DFT results

Formula; Symmetry; System; Method; Remark; Result; experimental value
tetragonal Hf₂CrIr; P4/mmm, No. 123; -; OFR2; -; formation energy -0.50 eV/atom; -
cubic Ni₃AuSe; Pm3̄m, No. 221; -; PET-MAD-S 1.6 (machine-learned potential); -; volume 15.8 Å³/atom; -
monoclinic P₄S₉ (tetraphosphorus nonasulfide); P2₁/c, No. 14; under uniaxial strain of -2% in the [100] direction; DD-r2SCANH; -; computed smallest direct gap 4.139 eV; -
CuAlSTe; Pmm2; -; DFT-r2SCAN; -; volume 22.5 Å³/atom; -
monoclinic C₁₃H₁₁Br₂N₂Sb; Cm, No. 8; -1% equibiaxial strain in (001); DFT-PBEsol; -; computed smallest direct gap 1.984 eV; -
rhombohedral Li₂Lu₂Pd₂SnSi; R3m, No. 160; -; DFT-r2SCAN; -; elastic Debye temperature 303.0 K; -
γ-tellurium(IV) oxide; -; under uniaxial strain of -1% in the [001] direction; DFT-PBEsol; -; "hole mass (harmonic mean over directions) 2.705 m_e; median energy of the optical transitions 5.879 eV; energy relative to the unstrained cell 0.285 meV/atom; uniaxial stress, positive in tension -0.384 GPa"; -
trigonal HfTaSe₄; P3̄m1, No. 164; -; r2SCAN+D3(BJ); -; density of states within about 0.2 eV of the Fermi level 0.389 states/eV per atom; -
orthorhombic GePb₃; Pmmn, No. 59; -; rev-vdW-DF2; doubtful: it includes the strain energy of another functional's geometry; formation energy 0.32 eV/atom; -
tetragonal Co₃Ni₅; P4/mmm, No. 123; -; DFT-PBEsol; without LO-TO splitting; highest zone-center phonon 293 cm-1; -
hexagonal He (helium); P6₃/mmc, No. 194; -; WC; -; computed band gap 17.86 eV; -
monoclinic Ti₄CoS₈; C2/m, No. 12; -; DFT (LDA); -; magnetic moment 0.05 μB/atom; -
TiPt2Al5; I4/mmm; -; DFT-r2SCAN; -; volume 15.1 Å³/atom; -
cubic CrCu₇; Fm3̄m, No. 225; -; DFT-r2SCAN; -; "density of states within about 0.2 eV of the Fermi level 0.327 states/eV per atom; spin polarisation near the Fermi level -26.10 %; largest spin moment on one atom 3.564 μB"; -
cubic FeH₃ (iron trihydride); Pm3̄m, No. 221; -; DFT-PBEsol; doubtful: differences from other cells or methods may come from unequal k-meshes, smearings or other settings; largest spin moment on one atom 0.556 μB; -
monoclinic Pb₂Hf₂ZrO₈; C2/m, No. 12; -; MGGAC; doubtful; electron effective mass 1.04 m_e; -
trigonal ordered Sr₀.₂₅Ca₀.₇₅Ni; P3m1, No. 156; -; PET-OMat-S (machine-learned potential); -; bulk modulus 31 GPa; -
monoclinic MnPdSb₄; P2/m, No. 10; ↑↓↑↓ spin order; DFT-HSE06; -; computed band gap 0.00 eV; -
monoclinic K₂N₂Cl; C2/m, No. 12; -; SCAN; -; density of states within about 0.2 eV of the Fermi level 0.525 states/eV per atom; -
cubic Mo₁₅Co; Pm3̄m, No. 221; under uniaxial strain of +1.5% in the [111] direction; EAM (force field); -; volume 15.6 Å³/atom; -
tetragonal Zr₂CoNiBi₂; P4̄m2, No. 115; -; MACE-MPA-0 (machine-learned potential); -; volume 20.2 Å³/atom; -
TaNbS5; P4/nmm; -; DFT-r2SCAN; doubtful: it relaxed to a cell whose proportions differ from the given one's by over 8%; formation energy -0.81 eV/atom; -
monoclinic ThZrTiO₆; Cm, No. 8; under uniaxial strain of -0.8% in the [100] direction; DFT-HSE06; -; "lattice constant a 10.18 Å; lattice constant b 3.895 Å; lattice constant c 7.129 Å; density 6.298 g/cm³; mean distance to the nearest neighbour 1.990 Å; shortest distance from Th to its first shell of neighbours 2.305 Å"; -
Al5N2PAs2; R3m; -; MS0; doubtful: it includes the strain energy of another functional's geometry; formation energy -0.62 eV/atom; -
AgSb2Br12; P-1; +2.4% biaxial strain in the (001) plane, other dimensions held; r2SCAN+D3(BJ); -; "mean distance to the nearest neighbour 2.568 Å; shortest distance from Br to its first shell of neighbours 2.512 Å; longest distance from Br to its first shell of neighbours 2.770 Å"; -
HfZrSn2Se2Te6; Pm; -; rev-vdW-DF2; -; volume 30.4 Å³/atom; -
rhombohedral ScZrP₂; R3̄m, No. 166; -; MACE-MPA-0 (machine-learned potential); -; volume 18.3 Å³/atom; -
Ti2ScN; P63/mmc; -; DFT-PBEsol; -; density of states within about 0.2 eV of the Fermi level 1.153 states/eV per atom; -
orthorhombic Fe₃GaN; Cmcm, No. 63; -; DFT-PBEsol; without LO-TO splitting; highest zone-center phonon 608 cm-1; -
2H delafossite silver aluminum oxide; -; -; PBEsol+D3; -; computed band gap 1.56 eV; AgAlO2 (Pna21): band gap = 2.83 eV
rhombohedral Lu6MoO12; R-3; -; PET-OMat-S+D3(BJ) (machine-learned potential); -; volume 12.6 Å³/atom; -
rhombohedral MgTiH₆; R3̄, No. 148; -; DFT-PBEsol; -; density of states within about 0.2 eV of the Fermi level 0.244 states/eV per atom; -